Computed values

Crystal; Symmetry; System; Theory; Remark; Calculated band gap [eV]; observed
LaBiTi2O6; R32; -; PBE; -; 0.00; -
B2AlP2As; P3m1; -; TPSS; -; 0.65; -
La3Sn4; Cmcm; -; AM05; -; 0.00; -
cubic ScPb2TaO6; -; -; HSEsol; -; 3.98; -
In4P3As; Cm; -; GW (G₀W₀@PBE); -; 0.86; -
SbGa4P3As2; R3m; -; AM05; -; 0.00; -
α-pentatantalum trisilicide; -; -1% equibiaxial strain in (001); PBE; -; 0.00; unstrained Ta5Si3 (I4/mcm): band gap 0 eV (metallic, no gap)
WMoS3Se; P3m1; +1.6% equibiaxial strain in (0001); PBEsol0; -; 1.48; -
Pb2SbBr; P4/mmm; -; PW91; -; 0.00; -
Ag2SnBr4Cl2; I4/mmm; -; PBEsol; -; 0.89; -
Ti3IrSi4; Pm; -; LDA; -; 0.00; -
V3B4; Immm; -0.8% equibiaxial strain in (001); PBEsol; -; 0.00; -
Pb6S5Se; C2/m; under an applied pressure of 1 GPa; PBEsol; doubtful: the gap is so narrow that the bands may be crossed or inverted; 0.12; -
CoPd3GeSi3; Pm; under an applied pressure of 2 GPa; PBEsol; -; 0.00; -
Cd2HgTe3; P3m1; -; PBEsol+D3(BJ); -; 0.41; -
Nb4AsP3; C2; -; BLYP; -; 0.00; -
HfTi2MoN4; P3m1; under an applied pressure of 1.5 GPa; PBE; -; 0.00; -
Al3InN4; P-43m; -; PBE; -; 2.37; -
InGa3N2As2; Pm; under an applied pressure of 12 GPa; PBE+SOC; -; 0.00; -
MoSSe; P-3m1; -; GW (G₀W₀@LDA); doubtful; 1.09; MoSSe (P3m1): optical gap 1.78 eV (film, 1 layer, 0 K, photoluminescence of the neutral exciton)
Ba2Hf2O5S; I4/mmm; uniaxial strain ∥ [110]: -2.25%; HSE06@PBE; -; 3.33; -
NbCrN; P4/nmm; -; PBE; -; 0.00; -
tungstia (WO3); Pm-3m; +1.5% (110) biaxial strain, out-of-plane dimension fixed; PBE; -; 0.60; unstrained WO3 (phase not stated): band gap 2.7 eV (indirect, approximate)
CuNi; P-6m2; under an applied pressure of 5 GPa; PBE; -; 0.00; -
WSnS4; P-6m2; lattice fixed to that of WReS4; r²SCAN+D3(BJ); doubtful: the gap is so narrow that the bands may be crossed or inverted; 0.07; -
trigonal lithium metaniobate; -; -; GW (G₀W₀@PBE); -; 5.01; band gap 4.2 eV (trigonal, single crystal)
Ca2TiSnO6; P4/mmm; under an applied pressure of 12 GPa; GLLB-SC; -; 4.24; -
TaZn2; Fd-3m; uniaxial strain ∥ [111]: +1%; r²SCAN+SOC; -; 0.00; -
BiRuO3; R3c; +3% biaxial strain in the (0001) plane; PW91; -; 0.00; -
MgNi2O3; P-3m1; -3% equibiaxial strain in (0001); PBEsol0; -; 4.67; -
WMo2Si6; C222; uniaxial strain ∥ [010]: -1.5%; HSE06; -; 0.44; -
Li2CaSiO4; P3121; -1.2% uniaxial strain along [0001]; optB88-vdW; -; 5.07; -